## S$_3$SeSnZr (space group P3m1, No. 156), (0001) biaxial strain, ε = -2.4%
PBE+D3(BJ) results
mean atomic volume: 22 Å3/atom

## GaInSeTe (space group P$\bar{6}$m2, No. 187)
r2SCAN+rVV10 results
mean atomic volume: 30 Å3/atom

## hafnium zirconium nitride (HfZr$_4$N$_5$) (space group I4/m, No. 87), (100) biaxial strain, ε = +1.2%
revPBE results
mean atomic volume: 12 Å3/atom

## TiS (space group P63/mmc), +0.75% biaxial strain in the (0001) plane
r²SCAN results
mean atomic volume: 15 Å3/atom
experiment: unstrained TiS (P63/mmc): volume = 15.18 Å³/atom (diffraction)

## niobium iron antimonide (NbFeSb) (space group F$\bar{4}$3m, No. 216)
r²SCAN results
mean atomic volume: 17 Å3/atom

## Al$_3$As$_4$In$_4$P$_3$ (space group R3m, No. 160), (0001) biaxial strain, ε = +0.5%
GFN1-xTB (tight binding) results
mean atomic volume: 25 Å3/atom

## Al$_2$NP (space group P3m1, No. 156), P = 20 GPa
PET-OMAD-S+D3(BJ) (machine-learned potential) results
mean atomic volume: 13 Å3/atom

## gallium aluminum oxide (GaAlO$_3$) (space group Cm, No. 8), P = 10 GPa
PET-OMat-S (machine-learned potential) results
mean atomic volume: 10 Å3/atom

## tetragonal BaNi2As2 (space group I4/mmm)
SevenNet-0 (machine-learned potential) results
mean atomic volume: 20 Å3/atom

## Ca$_2$F$_8$GeSn (space group P4mm, No. 99), P = 4 GPa
rVV10 results
mean atomic volume: 13 Å3/atom

## Cs2ClBr (space group P4mm), -0.5% biaxial strain in the (001) plane
PET-OMAD-S (machine-learned potential) results
mean atomic volume: 36 Å3/atom

## tetragonal NaO$_3$Ta (space group P4/mbm, No. 127)
PET-OMAD-S (machine-learned potential) results
mean atomic volume: 12 Å3/atom
experiment: NaO3Ta (Pnma): volume = 11.74 Å³/atom (diffraction)

## Li2Au (space group R3m)
GGA-PBE results
mean atomic volume: 17 Å3/atom

## VMn7C2 (space group P4/mmm)
LDA results
remark: doubtful
mean atomic volume: 10 Å3/atom

## CaFe2P2 (space group I4/mmm)
PET-MAD-S 1.6 (machine-learned potential) results
mean atomic volume: 14 Å3/atom
experiment: volume = 14.84 Å³/atom (diffraction)

## rutile SnO2 (space group P42/mnm)
PW91 results
mean atomic volume: 12 Å3/atom
experiment: volume = 11.91 Å³/atom (diffraction)